| Compound | Symmetry | System | Method | Remark | Result | measured |
|---|---|---|---|---|---|---|
| Au₂In | Cmcm | - | DFT (LDA) | - | electronic density of states near the Fermi level (within about 0.2 eV) 0.318 states/eV per atom | - |
| C40 VSi₂ | - | uniaxial [112̄0] strain of +2.4%, laterally clamped | OFR2 | - | electronic density of states near the Fermi level (within about 0.2 eV) 0.555 states/eV per atom; strain-induced change in total energy 7.803 meV per atom; uniaxial stress (+ tensile, − compressive) 8.536 GPa | - |
| RhCuAl2 | P63mc | - | LDA (VWN) | - | electronic density of states near the Fermi level (within about 0.2 eV) 0.385 states/eV per atom | - |
| Ta₄Mo | R3̄m | uniaxial strain ∥ [112̄0]: +0.75% | OFR2 | - | electronic density of states near the Fermi level (within about 0.2 eV) 1.055 states/eV per atom; strain-induced change in total energy 0.488 meV per atom; uniaxial stress (+ tensile, − compressive) 1.292 GPa | - |
| InBiS₂ | P2/c | - | MS-B86bl | - | electronic density of states near the Fermi level (within about 0.2 eV) 0.132 states/eV per atom | - |
| TaW₄ | R3̄m | (112̄0)-plane biaxial strain: +2%, cell clamped out of plane | hybrid DFT (HSE06) | - | electronic density of states near the Fermi level (within about 0.2 eV) 0.321 states/eV per atom; strain-induced change in total energy 25.73 meV per atom; average of the two in-plane principal stresses (tension taken as positive) 12.40 GPa | - |
| FeNiAl₂ | P4/mmm | - | TPSS | - | electronic density of states near the Fermi level (within about 0.2 eV) 0.514 states/eV per atom; mean carrier speed at the Fermi energy 3.250 10⁵ m/s | - |
| MgHf₂C | R3̄m | - | hybrid DFT (HSE06) | - | electronic density of states near the Fermi level (within about 0.2 eV) 0.378 states/eV per atom; mean carrier speed at the Fermi energy 4.216 10⁵ m/s | - |
| Mo₃P | Pm3̄n | - | DFT (LDA) | doubtful | electronic density of states near the Fermi level (within about 0.2 eV) 0.526 states/eV per atom | - |
| Zn4AuCu | P4/mmm | on the lattice of Pd4AuCu | r2SCAN+rVV10 | - | electronic density of states near the Fermi level (within about 0.2 eV) 0.217 states/eV per atom | - |
| TaSiGe | P3₂12 | - | LAK | - | electronic density of states near the Fermi level (within about 0.2 eV) 0.318 states/eV per atom | - |
| TaRh₂Zn | Fm3̄m | - | DFT-PBEsol | - | electronic density of states near the Fermi level (within about 0.2 eV) 0.730 states/eV per atom; mean carrier speed at the Fermi energy 2.985 10⁵ m/s; intraband plasma frequency ω_p (isotropic average) 3.747 eV; ρ × λ (directional average) 12.43 10⁻¹⁶ Ω m² | - |
| TaWSe₃S | Pm | (001)-plane biaxial strain: +1.5%, cell clamped out of plane | rMS-RPBEl | - | electronic density of states near the Fermi level (within about 0.2 eV) 0.461 states/eV per atom | - |
| SrPdAg₄ | F4̄3m | - | hybrid DFT (HSE06) | - | electronic density of states near the Fermi level (within about 0.2 eV) 0.211 states/eV per atom | - |
| YScPdZn | Amm2 | - | rMS-RPBEl | - | electronic density of states near the Fermi level (within about 0.2 eV) 0.841 states/eV per atom; mean carrier speed at the Fermi energy 3.171 10⁵ m/s | - |
| WTi₂Al | P4₂/mmc | same cell size and shape as WMo₂Al | DFT-PBEsol | - | electronic density of states near the Fermi level (within about 0.2 eV) 1.357 states/eV per atom | - |
| Pd | - | uniaxial [110] strain of +3.6%, laterally clamped | DFT (r2SCAN) | - | electronic density of states near the Fermi level (within about 0.2 eV) 2.177 states/eV per atom; mean carrier speed at the Fermi energy 2.879 10⁵ m/s; intraband plasma frequency ω_p (isotropic average) 7.136 eV; ρ × λ (directional average) 4.536 10⁻¹⁶ Ω m²; strain-induced change in total energy 13.47 meV per atom; uniaxial stress (+ tensile, − compressive) 7.479 GPa | unstrained Pd (Fm-3m): plasma energy = 6.5 eV (crystalline, Drude range up to 0.16 eV, damping 0.16 eV, optical) |
| 1T-CrTe₂ | - | - | LDA (VWN) | - | electronic density of states near the Fermi level (within about 0.2 eV) 0.577 states/eV per atom; mean carrier speed at the Fermi energy 4.649 10⁵ m/s; spin polarization P close to the Fermi level 50.04 %; maximum local spin moment 2.708 Bohr magnetons | - |
| CaAg₂Zn₂ | I4/mmm | - | hybrid DFT (HSE06) | - | electronic density of states near the Fermi level (within about 0.2 eV) 0.360 states/eV per atom; arithmetic mean of the Voigt and Reuss shear moduli 16.81 GPa; modulus of elasticity (Hill average) 45.73 GPa; elastic modulus C11 63.39 GPa; elastic modulus C12 42.48 GPa; elastic modulus C13 51.73 GPa | - |
| AlB2-type CrB₂ | P6/mmm | - | hybrid DFT (HSE06) | - | electronic density of states near the Fermi level (within about 0.2 eV) 0.172 states/eV per atom; spin polarization P close to the Fermi level 6.62 %; maximum local spin moment 2.477 Bohr magnetons | ordered moment = 0.5 μB (hexagonal C32 (AlB2-type), single crystal, for Cr, neutron scattering) |
| CdSc₃C | Pm3̄m | - | DFT (r2SCAN) | - | electronic density of states near the Fermi level (within about 0.2 eV) 1.140 states/eV per atom | - |
| Nb₂VW | Fm3̄m | - | DFT-PBEsol | - | electronic density of states near the Fermi level (within about 0.2 eV) 1.232 states/eV per atom; mean carrier speed at the Fermi energy 5.137 10⁵ m/s | - |
| Sr2ScLaIr | P4/mmm | - | HISS | - | electronic density of states near the Fermi level (within about 0.2 eV) 0.741 states/eV per atom | - |
| HfWPt₄ | Pmmm | - | DFT (r2SCAN) | - | electronic density of states near the Fermi level (within about 0.2 eV) 0.461 states/eV per atom; arithmetic mean of the Voigt and Reuss shear moduli 105.8 GPa; modulus of elasticity (Hill average) 279.7 GPa; VRH Poisson's ratio 0.322; longitudinal sound speed in the polycrystalline material 4.503 km s⁻¹; shear sound speed (polycrystalline) 2.309 km s⁻¹ | - |
| Co₃PtN | Pm3̄m | ε_biax = +2% in the (001) plane | r2SCAN+rVV10 | - | electronic density of states near the Fermi level (within about 0.2 eV) 0.753 states/eV per atom; spin polarization P close to the Fermi level -78.87 %; maximum local spin moment 1.826 Bohr magnetons | - |
| Sc4ZrRh | P4/mmm | - | HISS | - | electronic density of states near the Fermi level (within about 0.2 eV) 0.771 states/eV per atom | - |
| Ti₂NbSi₃ | P6̄m2 | same cell size and shape as Ti₂NbAl₃ | vdW-DF3-opt1 | - | electronic density of states near the Fermi level (within about 0.2 eV) 0.493 states/eV per atom | - |
| Sr₂Si₃Al₅ | P4̄m2 | - | DFT-PBEsol | doubtful | electronic density of states near the Fermi level (within about 0.2 eV) 0.426 states/eV per atom | - |
| LaTiNi2Ge2 | P-3m1 | - | hybrid DFT (HSE06) | - | electronic density of states near the Fermi level (within about 0.2 eV) 0.412 states/eV per atom | - |
| Pt₄Ag | I4/m | - | DFT (r2SCAN) | - | electronic density of states near the Fermi level (within about 0.2 eV) 1.078 states/eV per atom | - |
| TaWVC₃ | R3 | - | r2SCAN+SOC | - | electronic density of states near the Fermi level (within about 0.2 eV) 0.752 states/eV per atom | - |
| Cu3Au-type Mn₃Ge | - | - | r2SCAN+SOC | - | electronic density of states near the Fermi level (within about 0.2 eV) 0.613 states/eV per atom; maximum local spin moment 3.192 Bohr magnetons; max. abs. orbital moment on a single atom 0.003 Bohr magnetons | ordered moment = 0.87 μB (powder, for Mn, saturation magnetisation per Mn) |